According to r2SCAN meta-GGA, W3P [I-42m] has a bulk modulus of 309 GPa. At the r2SCAN+rVV10 level, Tl2SnCl6 [Fm-3m] shows a bulk modulus of 23 GPa. At the r2SCAN meta-GGA level, Mg₂Ni₇ [No. 12] shows a bulk modulus of 148 GPa. Experimentally, LaFeO3 (Pnma) has a bulk modulus of 172 GPa (high-pressure diffraction). According to r2SCAN+U+rVV10, orthorhombic lanthanum orthoferrite has a bulk modulus of 181 GPa.